Computed values

orthorhombic NbO2Br [Pnma]
functional: r2SCAN+D4
volume: 19.6 Å³/atom

monoclinic Ba2Sr2Ta3NbO14 [Cm]
functional: r2SCAN
volume: 14.4 Å³/atom

cubic Ni21Sn2B6 [Fm-3m]
functional: r2SCAN
volume: 9.9 Å³/atom

Cs2TlAgCl6 [Fm-3m]
functional: r2SCAN+rVV10
volume: 29.0 Å³/atom

chalcopyrite AgAlSe2 [I-42d]
functional: r2SCAN+rVV10
volume: 24.3 Å³/atom
expt.: volume 23.83 Å³/atom (diffraction)

cubic SrCN2 [Pa-3]
functional: r2SCAN+rVV10
volume: 15.7 Å³/atom
expt.: SrCN2 (R-3m): volume 17.12 Å³/atom (293 K, diffraction)

orthorhombic YCrWO6 [Pna21]
functional: r2SCAN
volume: 11.4 Å³/atom

cubic Sc2Ni [Fd-3m]
functional: r2SCAN
volume: 18.3 Å³/atom

rhombohedral Ca2Ir5Ga2 [R-3m]
functional: r2SCAN
volume: 17.3 Å³/atom

Ga6Te5Se [P-1]
functional: r2SCAN+rVV10
volume: 29.5 Å³/atom

tetragonal HfMn2N [P4/nmm]
functional: r2SCAN
volume: 12.9 Å³/atom

hexagonal TiCoAs [P-62m]
functional: r2SCAN
volume: 13.4 Å³/atom

orthorhombic Zr2NbO2N3 [Cmcm]
functional: HSE06
volume: 13.7 Å³/atom

monoclinic Cu3AlSiSe5 [Cc]
functional: HSE06
volume: 21.5 Å³/atom

monoclinic CsTiNb2W8Si22N44 [Pm]
functional: r2SCAN
volume: 13.4 Å³/atom

rhombohedral SrCaAlTaO6 [R3]
functional: r2SCAN
volume: 11.5 Å³/atom